Calculated properties

With the Hubbard-I limit (on PBEsol, with multiplets scaled to measurement), we obtain for NaSm2Rh2 (Immm, No. 71) a height of the empty 4f level above the Fermi level of 1.22 eV and a valence of the lanthanide in the Hubbard-I limit of 3.